Calculated properties

| Crystal | Symmetry | Theory | Remark | Result | measured |
|---|---|---|---|---|---|
| Ge2ZrTiO8 | I-4 | DFT-PBEsol | - | crystallographic density Dx 5.760 g cm⁻³; mean NN distance 1.829 Å; lattice constant a 4.784 Å; unit-cell parameter c 10.39 Å; mean nearest-neighbour (NN) distance of germanium for a coordination number of 4 1.783 Å | - |
| intermetallic Ti3Al8 | C2/m | DFT-PBE | - | crystallographic density Dx 3.375 g cm⁻³; mean NN distance 2.732 Å; lattice constant a 9.494 Å; b-axis lattice constant 3.842 Å; unit-cell parameter c 10.00 Å; cell angle beta (conventional cell) 104.2 degrees | - |
| SnPBr | Cm | DFT-PBEsol | - | crystallographic density Dx 4.610 g cm⁻³; mean NN distance 2.617 Å; lattice constant a 13.13 Å; b-axis lattice constant 7.482 Å; unit-cell parameter c 8.361 Å; cell angle beta (conventional cell) 126.3 degrees | - |
| zirconium titanium nitride ZrTi2N3 | C2/c | DFT-PBEsol | - | crystallographic density Dx 6.205 g cm⁻³; mean NN distance 2.122 Å; lattice constant a 5.315 Å; b-axis lattice constant 9.211 Å; unit-cell parameter c 5.307 Å; cell angle beta (conventional cell) 109.4 degrees | - |
| Pb2Si4C5Ge | Cm | DFT-r2SCAN | doubtful: a reported test of magnetic order or of stability may not show what is said of it | crystallographic density Dx 5.185 g cm⁻³; mean NN distance 1.967 Å; lattice constant a 21.14 Å; b-axis lattice constant 3.120 Å; unit-cell parameter c 6.404 Å; cell angle beta (conventional cell) 90.66 degrees | - |
| AlB3As4 | P-43m | DFT-PBE | - | crystallographic density Dx 4.569 g cm⁻³; mean NN distance 2.176 Å; lattice constant a 5.072 Å; mean nearest-neighbour (NN) distance of boron for a coordination number of 4 2.153 Å; mean nearest-neighbour (NN) distance of aluminum for a coordination number of 4 2.340 Å | - |
| intermetallic Mg2CdPr | Fm-3m | DFT-PBE | - | crystallographic density Dx 5.089 g cm⁻³; mean NN distance 3.175 Å; lattice constant a 7.332 Å; mean nearest-neighbour (NN) distance of magnesium for a coordination number of 8 3.175 Å; mean nearest-neighbour (NN) distance of cadmium for a coordination number of 8 3.175 Å | - |
| indium aluminum gallium oxide InAl2GaO6 | R3 | DFT (LDA) | - | crystallographic density Dx 5.864 g cm⁻³; mean NN distance 1.896 Å; lattice constant a 4.981 Å; unit-cell parameter c 13.22 Å; mean nearest-neighbour (NN) distance of gallium for a coordination number of 6 1.997 Å; mean nearest-neighbour (NN) distance of aluminum for a coordination number of 6 1.920 Å | - |
| InGa2AlSbAs3 | Cm | DFT-r2SCAN | - | crystallographic density Dx 5.081 g cm⁻³; mean NN distance 2.503 Å; lattice constant a 13.82 Å; b-axis lattice constant 4.171 Å; unit-cell parameter c 7.227 Å; cell angle beta (conventional cell) 99.84 degrees | - |
| Cs2Se3 | Cmc21 | DFT-PBEsol | - | crystallographic density Dx 4.640 g cm⁻³; mean NN distance 2.851 Å; lattice constant a 7.742 Å; b-axis lattice constant 11.56 Å; unit-cell parameter c 8.037 Å; mean nearest-neighbour (NN) distance of cesium for a coordination number of 7 3.627 Å | a = 8.015, b = 11.406, c = 8.282 Å (diffraction, on the paper's own axes) |
| indium aluminum antimonide In3AlSb4 | Cm | DFT-PBE | - | crystallographic density Dx 5.121 g cm⁻³; mean NN distance 2.783 Å; lattice constant a 15.31 Å; b-axis lattice constant 4.617 Å; unit-cell parameter c 7.998 Å; cell angle beta (conventional cell) 100.0 degrees | - |
| scandium indium oxide Sc3InO6 | R3 | DFT-PBE | - | crystallographic density Dx 4.694 g cm⁻³; mean NN distance 2.082 Å; lattice constant a 5.408 Å; unit-cell parameter c 14.48 Å; mean nearest-neighbour (NN) distance of indium for a coordination number of 6 2.224 Å; mean nearest-neighbour (NN) distance of scandium for a coordination number of 6 2.144 Å | - |
| Na2Ga3 | I4/mmm | DFT (LDA) | - | crystallographic density Dx 3.881 g cm⁻³; mean NN distance 2.690 Å; lattice constant a 5.848 Å; unit-cell parameter c 12.77 Å; avg. NN distance (Na) 3.036 Å | - |
| calcium magnesium rubidium fluoride CaMgRb2F6 | Fm-3m | DFT-PBE | - | crystallographic density Dx 3.624 g cm⁻³; mean NN distance 2.265 Å; lattice constant a 8.619 Å; mean nearest-neighbour (NN) distance of magnesium for a coordination number of 6 2.040 Å; mean nearest-neighbour (NN) distance of calcium for a coordination number of 6 2.269 Å | - |
| sodium lithium thallium telluride NaLi2TlTe3 | P4/mmm | DFT-PBE | - | crystallographic density Dx 4.509 g cm⁻³; mean NN distance 2.989 Å; lattice constant a 6.221 Å; unit-cell parameter c 5.938 Å; mean nearest-neighbour (NN) distance of lithium for a coordination number of 4 3.040 Å; mean nearest-neighbour (NN) distance of sodium for a coordination number of 4 3.110 Å | - |
| rhombohedral GaLaO3 | - | DFT-r2SCAN | - | crystallographic density Dx 7.229 g cm⁻³; mean NN distance 2.066 Å; lattice constant a 5.531 Å; unit-cell parameter c 13.35 Å; mean nearest-neighbour (NN) distance of lanthanum for a coordination number of 3 2.428 Å | a = 5.579, c = 13.54 Å (high-temperature, LaAlO3 type, high-temperature phase, hexagonal axes); GaLaO3 (perovskite, Pnma): density = 7.208 g/cm³ (from unit-cell volume) |